Formula	Symmetry	Functional	Remark	Result	experiment
YGd3O6	R-3	HSE06	-	largest site-resolved magnetic moment 6.86 μB; magnetic polarization J 0.00 T; energy advantage of parallel spin alignment over the best alternative arrangement -2 meV per magnetic atom	-
TiCa11Sr4O16	I4/mmm	r²SCAN0	the magnetic order is undecided	largest site-resolved magnetic moment 1.41 μB; magnetic polarization J 0.00 T	-
Sc16NiCa7Se32	C2/m	r2SCAN	-	largest site-resolved magnetic moment 1.49 μB; magnetic polarization J 0.00 T; energy advantage of parallel spin alignment over the best alternative arrangement -9 meV per magnetic atom	-
orthorhombic CuGeO3	Pmma	r²SCAN+U+rVV10	-	largest site-resolved magnetic moment 0.73 μB; magnetic polarization J 0.00 T; energy advantage of parallel spin alignment over the best alternative arrangement -14 meV per magnetic atom	-
melilite-type V2CoK2O7	-	r²SCAN+U	the magnetic order is undecided	largest site-resolved magnetic moment 2.50 μB; magnetic polarization J 0.18 T; energy advantage of parallel spin alignment over the best alternative arrangement 0.0 meV per magnetic atom	-
Ga2Zr2Sc	P4/mbm	r2SCAN	-	largest site-resolved magnetic moment 0.24 μB; magnetic polarization J 0.12 T; magnitude of the spin polarisation P at the Fermi energy 48 %; energy advantage of parallel spin alignment over the best alternative arrangement 5 meV per magnetic atom	-
orthopyroxene-type CoSiO3	-	HSE06	-	largest site-resolved magnetic moment 2.64 μB; magnetic polarization J 0.00 T; energy advantage of parallel spin alignment over the best alternative arrangement -2 meV per magnetic atom	-
Cu4MnTe4	P-3m1	r2SCAN	the magnetic order is undecided	largest site-resolved magnetic moment 4.37 μB; magnetic polarization J 0.00 T; magnitude of the spin polarisation P at the Fermi energy 0.00 %; energy advantage of parallel spin alignment over the best alternative arrangement -2 meV per magnetic atom	-
Ga3Co8Mn4Ge	R-3m	r2SCAN	the magnetic order is undecided	largest site-resolved magnetic moment 3.02 μB; magnetic polarization J 1.15 T; magnitude of the spin polarisation P at the Fermi energy 40 %; energy advantage of parallel spin alignment over the best alternative arrangement 1 meV per magnetic atom	-
Co2Mg3Gd4	P2/m	r2SCAN	-	largest site-resolved magnetic moment 7.27 μB; magnetic polarization J 1.52 T; magnitude of the spin polarisation P at the Fermi energy 0.00 %	-
NaFeF3	Cmcm	r²SCAN+U	-	largest site-resolved magnetic moment 3.47 μB; magnetic polarization J 0.00 T; energy advantage of parallel spin alignment over the best alternative arrangement -9 meV per magnetic atom	NaFeF3 (Pnma): ordered moment 4.25 μB (for Fe, at 2 K, by neutron diffraction, on a powder)
TlTb2	Pmmn	r2SCAN	4f moments left out; the magnetic order is undecided	largest site-resolved magnetic moment 0.31 μB; magnetic polarization J 0.12 T; magnitude of the spin polarisation P at the Fermi energy 49 %; energy advantage of parallel spin alignment over the best alternative arrangement 2 meV per magnetic atom	-
spinel Fe2ZnO4	Fd-3m	r²SCAN+rVV10	-	largest site-resolved magnetic moment 3.89 μB; magnetic polarization J 0.00 T; energy advantage of parallel spin alignment over the best alternative arrangement -37 meV per magnetic atom	ordered moment 3 μB (single crystal, for Fe, 6 K, single-crystal neutron diffraction); Fe2ZnO4 (cubic spinel, Fd-3m): saturation magnetisation 0.289 T (film, nanostructure, 298 K, as-sputtered in 27 mTorr O2, nanocrystalline, cation-disordered)
Ti11Li7O24	C2/m	r2SCAN	-	largest site-resolved magnetic moment 0.34 μB; magnetic polarization J 0.00 T; magnitude of the spin polarisation P at the Fermi energy 4 %	-
Ga6Co5Fe	Immm	r2SCAN	-	largest site-resolved magnetic moment 1.65 μB; magnetic polarization J 0.00 T; magnitude of the spin polarisation P at the Fermi energy 0.00 %	-
Nb2O3	P6_322	r2SCAN	-	largest site-resolved magnetic moment 1.00 μB; magnetic polarization J 0.00 T; energy advantage of parallel spin alignment over the best alternative arrangement -1.3 meV per magnetic atom	-
M'-type TaGdO4	-	HSE06	the magnetic order is undecided	largest site-resolved magnetic moment 6.88 μB; magnetic polarization J 0.00 T; energy advantage of parallel spin alignment over the best alternative arrangement -1 meV per magnetic atom	TaGdO4 (C2/c): saturation moment per atom 1.147 μB (powder, saturating magnetisation at 2 K and 9 T)
BiZr5	P-62m	r2SCAN	the magnetic order is undecided	largest site-resolved magnetic moment 0.07 μB; magnetic polarization J 0.01 T; magnitude of the spin polarisation P at the Fermi energy 1 %; energy advantage of parallel spin alignment over the best alternative arrangement 0.0 meV per magnetic atom	-
Ni4Co5	I4/mmm	r2SCAN	-	largest site-resolved magnetic moment 1.97 μB; magnetic polarization J 1.44 T; magnitude of the spin polarisation P at the Fermi energy 70 %; energy advantage of parallel spin alignment over the best alternative arrangement 109 meV per magnetic atom	-
Ga3RuZr2	P6_3/mmc	r2SCAN	-	largest site-resolved magnetic moment 0.24 μB; magnetic polarization J 0.09 T; magnitude of the spin polarisation P at the Fermi energy 53 %; energy advantage of parallel spin alignment over the best alternative arrangement 8 meV per magnetic atom	-
Mo8Ga7MnO32	Fmm2	r²SCAN+U	-	largest site-resolved magnetic moment 3.43 μB; magnetic polarization J 0.00 T; energy advantage of parallel spin alignment over the best alternative arrangement -5 meV per magnetic atom	-
DyCr4Al8	I4/mmm	r²SCAN+rVV10	4f moments left out	largest site-resolved magnetic moment 2.86 μB; magnetic polarization J 0.00 T; magnitude of the spin polarisation P at the Fermi energy 0.00 %; energy advantage of parallel spin alignment over the best alternative arrangement -414 meV per magnetic atom	-
hexagonal AlPdGd	-	r2SCAN	the magnetic order is undecided	largest site-resolved magnetic moment 7.12 μB; magnetic polarization J 1.42 T; magnitude of the spin polarisation P at the Fermi energy 6 %; energy advantage of parallel spin alignment over the best alternative arrangement 1 meV per magnetic atom	-
Co5Ti4Mg	P4/mmm	r2SCAN	the magnetic order is undecided	largest site-resolved magnetic moment 1.41 μB; magnetic polarization J 0.28 T; magnitude of the spin polarisation P at the Fermi energy 51 %; energy advantage of parallel spin alignment over the best alternative arrangement 1 meV per magnetic atom	-
W4Sn3CrCu24S32	I-42m	r2SCAN	the magnetic order is undecided	largest site-resolved magnetic moment 2.16 μB; magnetic polarization J 0.00 T; energy advantage of parallel spin alignment over the best alternative arrangement -1 meV per magnetic atom	-
NbTiCrO6	Pc	r²SCAN+U+rVV10	-	largest site-resolved magnetic moment 2.40 μB; magnetic polarization J 0.00 T; energy advantage of parallel spin alignment over the best alternative arrangement -4 meV per magnetic atom	-
BeCo2Si	Fm-3m	r2SCAN	-	largest site-resolved magnetic moment 0.39 μB; magnetic polarization J 0.00 T; magnitude of the spin polarisation P at the Fermi energy 0.00 %; energy advantage of parallel spin alignment over the best alternative arrangement -10 meV per magnetic atom	-
Cs2NaCrF6	R-3m	r²SCAN+U	the magnetic order is undecided	largest site-resolved magnetic moment 2.42 μB; magnetic polarization J 0.21 T; energy advantage of parallel spin alignment over the best alternative arrangement 0.0 meV per magnetic atom	-
Ho8Cr7TeO32	I222	r²SCAN+U	4f moments left out	largest site-resolved magnetic moment 1.45 μB; magnetic polarization J 0.15 T; energy advantage of parallel spin alignment over the best alternative arrangement 3 meV per magnetic atom	-
Ag3O4	P21/c	r2SCAN	the magnetic order is undecided	largest site-resolved magnetic moment 0.12 μB; magnetic polarization J 0.08 T; magnitude of the spin polarisation P at the Fermi energy 19 %; energy advantage of parallel spin alignment over the best alternative arrangement 3 meV per magnetic atom	-
LiNbO3-type FeScO3	R3c	r2SCAN	-	largest site-resolved magnetic moment 3.76 μB; magnetic polarization J 0.00 T; energy advantage of parallel spin alignment over the best alternative arrangement -237 meV per magnetic atom	ordered moment 3.71 μB (for Fe, roughly, at 5 K)
LuFeCo2	R-3m	r2SCAN	-	largest site-resolved magnetic moment 2.82 μB; magnetic polarization J 1.01 T; magnitude of the spin polarisation P at the Fermi energy 64 %; energy advantage of parallel spin alignment over the best alternative arrangement 99 meV per magnetic atom	-